MACE-MPA-0 (machine-learned potential) gives HfS3Sr (R-3, No. 148) (remark: without LO-TO splitting) a highest Γ-point phonon frequency of 322 cm-1.
HSE06 predicts that Nb8TaZr3 (R3m, No. 160) (under biaxial strain of -0.5% in the (10-10) plane) has a computed band gap Eg of 0.0 eV.
PBEsol gives Na2AlGaS4 (C2) (remark: without LO-TO splitting) a highest Γ-point phonon frequency of 461 cm-1.
PBEsol gives scheelite CaO4W (uniaxial strain ε = -3% along [001]) an average volume per atom of 13 Å³/atom. When unstrained CaO4W (I41/a) is measured, the volume is 13.03 Å³/atom (diffraction).
rev-vdW-DF2 gives InPbS3 (C2/m, No. 12) an average volume per atom of 25 Å³/atom.
HSEsol+SOC predicts that rock-salt AsGa has a DOS within ~0.2 eV of EF of 0.437 states/eV per atom and an average vF of 10.30 10⁵ m/s.
MACE-MPA-0 (machine-learned potential) gives Ge2Rh2U (I4/mmm, No. 139) (uniaxial strain ε = +1.6% along [100]) an average volume per atom of 18 Å³/atom.
r2SCAN predicts that Co3Pt2Si5 (P4/mmm, No. 123) has a computed band gap Eg of 0.0 eV.
PET-MAD-S 1.6 (machine-learned potential) gives BiIn4P2Sb (Pm, No. 6) an average volume per atom of 31 Å³/atom.
r2SCAN predicts that tetragonal YOCl (P4/nmm) has an average volume per atom of 17 Å³/atom. In experiments on it, the volume is 16.75 Å³/atom (diffraction).
r2SCAN gives beta-CuCNS (R3m) a mh* (harmonic average over directions) of 0.704 m0.
PBEsol gives O3SrTi (I4/m, No. 87) (under biaxial strain of -1% in the (001) plane) a mh* (harmonic average over directions) of 2.182 m0, an energy relative to the unstrained structure of 1.115 meV atom⁻¹ and a mean biaxial stress (tension positive) of -1.180 GPa.